Calculated properties

crystal & symmetry & experiment & functional & atomic volume [A^3/atom] \\
\hline
tungsten aluminum oxide WAlO4 & Cmmm, No. 65 & WAlO4 (C2/m): volume 9.78 Å³/atom (diffraction) & DFT-PBEsol & 9.9 \\
HgZn3Se2Te2 & Cm, No. 8 & - & PET-OMAD-S (machine-learned potential) & 26.5 \\
Al2Ti6PN & C2/m, No. 12 & - & DFT-HSE06 & 15.0 \\
lanthanum yttrium oxide LaYO3 & P-6m2, No. 187 & - & optB88-vdW & 20.7 \\
In2O3 & P63/mmc & In2O3 (R-3c): volume 12.61 Å³/atom (diffraction) & DFT-r2SCAN & 13.4 \\
AuPdCo2La4C2 & I4/mmm, No. 139 & - & DFT-PBEsol & 20.0 \\
Hf6FeSn2 intermetallic & P-62m, No. 189 & - & DFT-PBEsol & 20.1 \\
manganese nickel fluoride MnNiF6 & R-3, No. 148 & - & DFT-PBEsol & 11.5 \\
PtPdNi6 intermetallic & Pmm2, No. 25 & - & PET-OMat-S (machine-learned potential) & 12.1 \\
Sr4CuPd3 intermetallic & Pm, No. 6 & - & DFT-PBEsol & 31.8 \\
VZn2CdGa3 intermetallic & C2/m, No. 12 & - & DFT-HSE06 & 16.9 \\
Sn2In4Ag3Au3Pd3 & R3, No. 146 & - & PET-OMat-S (machine-learned potential) & 20.9 \\
SnVTiTaS8 & P2/m, No. 10 & - & rev-vdW-DF2 & 19.9 \\
NpSe & Fm-3m & - & MACE-MPA-0 (machine-learned potential) & 24.3 \\
Ti3Fe2Zn intermetallic & P4/mmm, No. 123 & - & PET-OMat-S (machine-learned potential) & 13.8 \\
La4Al3FeC4N4 & I-42m & - & MACE-MPA-0 (machine-learned potential) & 13.2 \\
potassium hafnium zirconium oxide K2HfZrO6 & Cm, No. 8 & - & DFT-PBEsol & 14.2 \\
potassium tantalum oxide KTaO3 & P4mm, No. 99 & KTaO3 (Pm-3m): volume 12.69 Å³/atom (298 K, diffraction) & MACE-MPA-0 (machine-learned potential) & 13.1 \\
BaAs2F8 & C2/m & - & r2SCAN+D3(BJ) & 14.6 \\
lanthanum silicide LaSi & Cmcm, No. 63 & LaSi (Pnma): volume 25.16 Å³/atom (diffraction) & DFT-r2SCAN & 25.8 \\
Ir3Ni intermetallic & Fmmm, No. 69 & - & DFT-r2SCAN & 13.4 \\
Nb3WMo6 & P21/m & - & DFT-PBEsol & 15.9 \\
cesium rubidium lanthanum fluoride CsRb2LaF6 & C2/m, No. 12 & - & PET-MAD-S 1.6 (machine-learned potential) & 24.2 \\
potassium silver oxide KAgO2 & Cmcm, No. 63 & - & DFT-r2SCAN & 18.6 \\